Simulation summary

monoclinic ordered Si0.5Ge2.5P4 (space group Pm) / PBEsol / ΔE_f 0.20 eV/atom
tetragonal LaTaO4 (lanthanum tantalate) (space group P-4m2) / r²SCAN (remark: doubtful: it includes the strain energy of another functional's geometry) / ΔE_f -3.20 eV/atom
orthorhombic Pb4SSeTe2 (space group Pmm2), +1.6% biaxial strain in the (001) plane / r²SCAN / hole effective mass (harmonic mean over directions) 0.139 m_0
rhombohedral Cd2InGa3O8 (cadmium indium gallium oxide) (space group R-3m), -1.2% biaxial strain in the (0001) plane / MACE-MPA-0 (machine-learned potential) / strain energy per atom 2.854 meV/atom / average in-plane stress (tensile positive) -3.100 GPa
alpha-boron (space group R-3m), -0.8% biaxial strain in the (10-10) plane / PBEsol / static relative permittivity 9.7 [lab value: unstrained B (β-rhombohedral, R-3m): static permittivity 10.6]
cubic KBaSnBiO6 (space group F-43m), at 12 GPa / PET-OMAD-S+D3(BJ) (machine-learned potential) / volume per atom 13.0 Å3/atom
monoclinic TiTaNbO6 (titanium tantalum niobium oxide) (space group C2/m) / PBEsol / DOS near E_F (about ±0.4 eV) 0.325 states/eV per atom
KInOSe (space group Pmm2), -1.2% uniaxial strain along [100] / PBEsol / volume per atom 25.4 Å3/atom
trigonal Ta2Si3C5 (space group P3m1) / PBE / volume per atom 12.0 Å3/atom
tetragonal KMgSb (potassium magnesium antimonide) (space group P4/nmm) / PBEsol / m_e* 0.28 m_0
monoclinic InGaAlAs3 (indium gallium aluminum arsenide) (space group Cm), Cm order with 71% unlike pairs / HSE06@PBE / calculated band gap E_g 1.49 eV
ScBi2FeO6 (space group R3) / SevenNet-0 (machine-learned potential) / volume per atom 13.5 Å3/atom
orthorhombic SrHfO3 (strontium hafnate) (space group Cmcm) / PBE / volume per atom 13.9 Å3/atom
wurtzite InAs (space group P63mc), +1.2% biaxial strain in the (11-20) plane / SevenNet-l3i5 (machine-learned potential) / volume per atom 30.0 Å3/atom [lab value: unstrained InAs (F-43m): volume 27.79 Å³/atom (diffraction)]
trigonal InGa2P2As (space group P3m1) / PET-MAD-S 1.6 (machine-learned potential) / isotropic shear modulus μ (Hill approximation) 38.53 GPa / Hill Young's modulus E_H 97.24 GPa / C11 122.1 GPa / C12 40.39 GPa / C13 35.24 GPa / C33 147.7 GPa
trigonal GaAlSeS (space group P3m1) / HSE06@PBE / calculated band gap E_g 1.91 eV
hexagonal ordered W0.5Mo0.5S2 (space group P-6m2), +0.5% uniaxial strain along [0001] / PET-OMAD-S+D3(BJ) (machine-learned potential) / strain energy per atom 0.118 meV/atom / uniaxial stress (tension positive) 0.463 GPa
rhombohedral InGaPAs (space group R3m) / AM05 (remark: doubtful: the gap is so narrow that the bands may be crossed or inverted) / calculated minimum direct band gap 0.137 eV
rhombohedral ordered GaP0.6As0.4 (space group R3m) / PBEsol / volume per atom 21.1 Å3/atom
cubic FeCl2 (ferrous chloride) (space group Fm-3m) / r²SCAN+rVV10 (remark: not the ground state) / magnetic moment per atom 1.33 μ_B/atom [lab value: FeCl2 (R-3m): saturation moment per atom 1.467 μB (single crystal, in a saturating field, 4.2 K, saturation magnetisation above the metamagnetic transition)]
CdCuO2 (space group P3m1), +1.6% uniaxial strain along [0001] / LDA (remark: doubtful) / strain energy per atom 1.172 meV/atom / uniaxial stress (tension positive) 1.941 GPa
hexagonal VMo2N3 (vanadium molybdenum nitride) (space group P6_3/mmc) / PBEsol / volumetric mass density 8.463 g/cm^3 / ⟨d_NN⟩ 2.102 angstrom / unit-cell edge length a 2.795 angstrom / unit-cell edge length c 16.53 angstrom
orthorhombic K2AgBi intermetallic (space group Cmcm), +0.75% uniaxial strain along [100] / PBE / hole effective mass (harmonic mean over directions) 1.286 m_0 / strain energy per atom 0.179 meV/atom / uniaxial stress (tension positive) 0.220 GPa
tetragonal GeSi2 (space group I4/mmm) / LDA / volume per atom 15.9 Å3/atom
monoclinic SrCaCd4Bi4 intermetallic (space group P2/m), -3% biaxial strain in the (001) plane / PBE+D3(BJ) (remark: doubtful: the average over energy may be far from the value at the Fermi level itself, and can even change the other way) / DOS near E_F (about ±0.2 eV) 0.071 states/eV per atom
tetragonal Hf2ZrSnSe8 (hafnium zirconium tin selenide) (space group I-42m) / HSE06@PBE / calculated band gap E_g 1.23 eV
orthorhombic TiTaO4 (titanium tantalum oxide) (space group Cmmm), -0.5% biaxial strain in the (100) plane / PBEsol / volume per atom 11.0 Å3/atom
Ru2Ni (space group Fm-3m) / r²SCAN / ΔE_f 0.77 eV/atom
cubic tetranickel nitride / vdW-DF-C09 / volume per atom 10.0 Å3/atom
Cd6S3Se2Te (space group P31m) / LDA / m_e* 0.06 m_0
monoclinic TiTa2NbC4 (titanium tantalum niobium carbide) (space group C2/m), +1% uniaxial strain along [100] / r²SCAN / volume per atom 11.0 Å3/atom
trigonal ordered MoS1.5Se0.5 (space group P3m1), -1% uniaxial strain along [1-100] / optB88-vdW / calculated band gap E_g 0.70 eV [lab value: MoS1.5Se0.5 (alloy, P63/mmc): optical gap 1.79 eV (1 layer, photoluminescence)]